ScMnC2 in P63/mmc by r2SCAN → cell volume per atom 10.6 Å³ per atom
Zn2MnSbO6 in P1 by r2SCAN+U → cell volume per atom 10.7 Å³ per atom
hafnium indium carbide Hf<sub>3</sub>InC in Cmcm, #63 by r2SCAN → cell volume per atom 18.3 Å³ per atom
Zn<sub>4</sub>Ca<sub>8</sub>Ge<sub>5</sub>Si<sub>3</sub>O<sub>28</sub> in P1, #1 by r2SCAN → cell volume per atom 12.8 Å³ per atom
uranium nickel germanide UNi<sub>5</sub>Ge<sub>3</sub> in Pnma, #62 by r2SCAN → cell volume per atom 13.8 Å³ per atom; vs expt.: volume = 14.04 Å³/atom (diffraction)
ScPd9Au2 in P4/mmm by r2SCAN → cell volume per atom 15.6 Å³ per atom
sodium europium iron hydride NaEuFeH<sub>6</sub> in F-43m, #216 by r2SCAN → cell volume per atom 9.9 Å³ per atom
titanium bismuth sulfide Ti<sub>2</sub>BiS in R3m, #160 by r2SCAN → cell volume per atom 18.6 Å³ per atom
La<sub>8</sub>Sb<sub>3</sub>P<sub>3</sub> in C2, #5 by r2SCAN+rVV10 → cell volume per atom 29.2 Å³ per atom
BaIr5Si3 in Cmcm by r2SCAN → cell volume per atom 17.1 Å³ per atom
thallium indium chromium bromide TlIn<sub>2</sub>CrBr<sub>6</sub> in P2<sub>1</sub>/c, #14 by r2SCAN+U+rVV10 → cell volume per atom 30.7 Å³ per atom
intermetallic SrLa<sub>14</sub>Mg in P4/mmm, #123 by r2SCAN → cell volume per atom 36.9 Å³ per atom
Sc4CoPt3 in I4/mmm by r2SCAN → cell volume per atom 17.4 Å³ per atom
alpha-ammonium dinitramide (N<sub>4</sub>H<sub>4</sub>O<sub>4</sub>) by r2SCAN+rVV10 → cell volume per atom 8.9 Å³ per atom
intermetallic Ni<sub>15</sub>Cu<sub>4</sub>Ga in P4/mmm, #123 by r2SCAN → cell volume per atom 10.8 Å³ per atom
CsLi₂CeCl₆ in R3̄ by r2SCAN+U → cell volume per atom 32.7 Å³ per atom
intermetallic Nb<sub>8</sub>In in I4/mmm, #139 by r2SCAN → cell volume per atom 18.4 Å³ per atom
intermetallic VIrCuGa in F-43m, #216 by r2SCAN → cell volume per atom 13.3 Å³ per atom
hafnium tungsten boride HfWB<sub>2</sub> in Amm2, #38 by r2SCAN → cell volume per atom 11.4 Å³ per atom
yttrium gallium silicide YGa<sub>2</sub>Si in P4/mmm, #123 by r2SCAN → cell volume per atom 18.8 Å³ per atom
intermetallic PaSc<sub>3</sub>Tc<sub>3</sub> in R3m, #160 by r2SCAN → cell volume per atom 19.2 Å³ per atom
gold plutonium oxide AuPuO<sub>5</sub> in P-1, #2 by r2SCAN → cell volume per atom 14.6 Å³ per atom
lithium thallium cadmium chloride LiTl<sub>2</sub>CdCl<sub>5</sub> in Cmc2<sub>1</sub>, #36 by r2SCAN+rVV10 → cell volume per atom 25.9 Å³ per atom
Ca5Sb2 in C2/c by r2SCAN+rVV10 → cell volume per atom 33.6 Å³ per atom
intermetallic Fe<sub>3</sub>Ir<sub>2</sub>Pt in P4/mmm, #123 by r2SCAN → cell volume per atom 13.5 Å³ per atom
intermetallic Sr<sub>2</sub>CuZn<sub>3</sub>Sn<sub>4</sub> in P-4m2, #115 by r2SCAN → cell volume per atom 23.8 Å³ per atom
InSbF<sub>4</sub> in P2<sub>1</sub>/c, #14 by r2SCAN+rVV10 → cell volume per atom 17.5 Å³ per atom
intermetallic YPd<sub>14</sub>Sn in P4/mmm, #123 by r2SCAN → cell volume per atom 15.7 Å³ per atom
intermetallic MgCu<sub>4</sub>Au<sub>5</sub> in P4/mmm, #123 by r2SCAN → cell volume per atom 15.1 Å³ per atom
sodium uranium tin sulfide Na<sub>3</sub>USn<sub>2</sub>S<sub>6</sub> in C2/m, #12 by r2SCAN → cell volume per atom 23.6 Å³ per atom
filled skutterudite Ru<sub>4</sub>SrP<sub>12</sub> by r2SCAN → cell volume per atom 15.6 Å³ per atom
rutile chromium(IV) oxide in P4<sub>2</sub>/mnm, #136 by r2SCAN+U → cell volume per atom 9.5 Å³ per atom; vs expt.: volume = 9.50 Å³/atom (diffraction)